First-principles data

## rhombohedral Ta2NbN3 in R32, +0.8% biaxial strain in the (10-10) plane
DFT (LDA) results
energy relative to the unstrained cell: 3.074 meV/atom
mean in-plane stress, positive in tension: 6.279 GPa

## rhombohedral Tl3AsSe3 in R3m
DFT-r2SCAN results
density: 7.291 g/cm³
mean distance to the nearest neighbour: 2.733 Å
lattice constant a: 10.07 Å
lattice constant c: 7.190 Å
mean distance from the Se site to its first shell of neighbours: 2.402 Å
measured: density 7.83 g/cm³, a = 9.8, c = 7.08 Å

## rhombohedral Ti2Fe4GeC in R-3m
PET-OMat-S (machine-learned potential) results
lowest optical phonon at the zone centre (negative if imaginary): -270.3 cm⁻¹

## orthorhombic ordered GaSb0.5As0.5 in Pmm2, +2% biaxial strain in the (001) plane
HSE06+D3(BJ) results
remark: doubtful: the step to a band edge, which was taken from another method's bands, may not hold here
calculated band gap: 0.15 eV
measured: unstrained GaSb0.5As0.5 (alloy, F-43m): band gap 0.81 eV

## monoclinic ZnSnGe2O4 in Cm
rev-vdW-DF2 results
hole mass (harmonic mean over directions): 1.598 m_e

## wurtzite GaAs in P6_3mc
DFT-PBEsol results
shear modulus (Hill average): 40.99 GPa
Young's modulus (Hill average): 103.1 GPa
elastic constant C11: 131.1 GPa
elastic constant C12: 47.16 GPa
elastic constant C13: 31.86 GPa
measured: GaAs (phase not stated): shear modulus 46.6 GPa (isotropic average); GaAs (zincblende, F-43m): Young's modulus 120 GPa

## monoclinic Na3Mn2PdO6 in C2/m
PBE+U results
energy of formation: -1.73 eV/atom

## CuAu-ordered AgInSe2
optB88-vdW results
energy of formation: -0.38 eV/atom
measured: AgInSe2 (I-42d): formation enthalpy -241.8 kJ/mol

## TiTaCo3Al3 in P-4m2
DFT-PBEsol results
energy of formation: -0.26 eV/atom

## orthorhombic MnNi2Zn in Pmmm
DFT (LDA) results
net moment: 1.06 μB/atom

## Eu2TeSe in R-3m
DFT-PBE results
net moment: 3.49 μB/atom

## trigonal ZnS in P3m1, -3% biaxial strain in the (0001) plane, other dimensions held
DFT-PBEsol results
calculated smallest direct gap: 2.278 eV
measured: unstrained ZnS (cubic, F-43m): band gap 3.68 eV (298 K)

## CsTlF2 in P4/mmm
DFT-PBE results
hole mass (harmonic mean over directions): 0.818 m_e

## cubic TaTi3C4 in P-43m
DFT-PBE results
density of states within about 0.2 eV of the Fermi level: 0.363 states/eV per atom

## monoclinic Bi4PO4Cl in C2/m, -2% biaxial strain in the (001) plane
DFT-PBE results
lattice constant a: 12.36 Å
lattice constant b: 3.807 Å
lattice constant c: 8.259 Å
density: 8.452 g/cm³
mean distance to the nearest neighbour: 2.392 Å
shortest distance from Bi to its first shell of neighbours: 2.216 Å

## TiCo2Al2 in I4/mmm
DFT-PBE results
transverse speed of sound in a polycrystal: 3.524 km/s
elastic Debye temperature: 492.9 K

## W2SeTe3 in Pm, +3% uniaxial strain along [010]
rev-vdW-DF2 results
density of states within about 0.4 eV of the Fermi level: 0.278 states/eV per atom
energy relative to the unstrained cell: 7.305 meV/atom
uniaxial stress, positive in tension: 3.124 GPa

## monoclinic Ba3Cr2Si4O14 in C2
PBE+U results
energy of formation: -3.13 eV/atom

## CaH4MgO4, sheet
DFT-PBE results
height between the outermost atoms: 4.131 Å
lattice constant a: 3.382 Å
lattice constant b: 5.941 Å
mean distance from the Mg site to its 6 nearest neighbours: 2.156 Å

## trigonal SnTi2CGe2 in P3m1, on the lattice of SnSi2CGe2
rev-vdW-DF2 results
density of states within about 0.2 eV of the Fermi level: 0.588 states/eV per atom

## InB2N3, two-dimensional structure, +3% uniaxial strain in its plane, at right angles to a shortest lattice vector
DFT-PBE results
energy relative to the unstrained cell: 15.01 meV/atom
uniaxial stress, positive in tension: 4.667 N/m

## SnCl4 in P2/c
PBE+D3(BJ) results
lowest optical phonon at the zone centre (negative if imaginary): 42.28 cm⁻¹
mean electronic relative permittivity: 3.479
long-wavelength refractive index (mean over directions): 1.865

## wurtzite GaN in P63mc
optB88-vdW results
volume: 11.9 Å³/atom
measured: volume 11.52 Å³/atom (diffraction)

## Sn3P4 in P63/m
DFT (LDA) results
remark: without LO-TO splitting
top optical phonon: 378 cm-1